Simulation summary

HISS run on ordered Sn0.8Ge0.2Te (space group #79) finished: computed VBM–CBM gap = 0.8 eV
HSE06 run on ScRuIn (space group #107) finished: computed VBM–CBM gap = 0.8 eV
LDA run on RuRh (space group #51) finished: computed VBM–CBM gap = 0.0 eV
r²SCANh run on ordered Mg0.2Zn0.8O (space group #160) finished: computed VBM–CBM gap = 2.3 eV [observed: Mg0.2Zn0.8O (wurtzite, P63mc): band gap 3.58 eV (film, 300 K, UV-Vis transmittance and reflectance)]
LC-ωPBE run on Ba2GeTe2F2 (space group #115) finished: computed VBM–CBM gap = 4.9 eV
r²SCAN+SOC run on C7Si (space group #160) finished: computed VBM–CBM gap = 1.5 eV
HISS run on Ti3Ir2CuGa2Al (space group #38) finished: computed VBM–CBM gap = 0.0 eV
LDA run on ZrTiAg (space group #129) finished: computed VBM–CBM gap = 0.0 eV
r²SCAN run on ordered Mg0.4Cd0.2Zn0.4S (space group #119) finished: computed VBM–CBM gap = 2.6 eV
r²SCANh run on YSc2AlN4 (space group Cmmm), +3.6% biaxial strain in the (010) plane finished: computed VBM–CBM gap = 1.3 eV
BLYP run on Sr2NF (space group R-3m) finished: computed VBM–CBM gap = 1.3 eV
AM05 run on MnNi3Ga2 (space group #164), +0.75% biaxial strain in the (0001) plane finished: computed VBM–CBM gap = 0.0 eV
HISS run on Cu4ZrS4 (space group #121) finished: computed VBM–CBM gap = 3.2 eV
HSE06 run on GaSiCN (space group #156) finished: computed VBM–CBM gap = 4.2 eV
HSE06 run on ordered Ga0.5Al0.5As (space group #8) finished: computed VBM–CBM gap = 1.7 eV
DD-r²SCANH+SOC run on CaGaH5 (space group #4), +3% biaxial strain in the (001) plane finished: computed VBM–CBM gap = 4.4 eV
r²SCAN50 run on α-anhydrous magnesium sulfate finished: computed VBM–CBM gap = 11.6 eV
HSE06 run on Na3HF2 (space group #71) finished: computed VBM–CBM gap = 5.9 eV
PBEsol run on NaK2F3 (space group #139) finished: computed VBM–CBM gap = 5.9 eV
GW (G₀W₀@PBEsol) run on CdCN2 (space group C2/m) finished: computed VBM–CBM gap = 3.6 eV
LDA run on ordered InTe0.5S0.5 (space group #31), -1.2% uniaxial strain along [001] (remark: doubtful: the k-points may have missed a band edge, or a crossing of bands) finished: computed VBM–CBM gap = 0.8 eV
HSE06 run on Be3ZnSe4 (space group #38) finished: computed VBM–CBM gap = 3.3 eV
PBEsol run on ordered Ga0.5Al0.5N (space group #129), at 2 GPa finished: computed VBM–CBM gap = 2.0 eV
HSE06 run on ordered Si0.5Ge0.5 (space group #156), at 4.5 GPa finished: computed VBM–CBM gap = 1.0 eV [observed: Si0.5Ge0.5 (alloy, amorphous): optical gap 1.45 eV (film, hydrogenated a-Si,Ge:H, about 50 at.% Ge, glow discharge, Tauc plot)]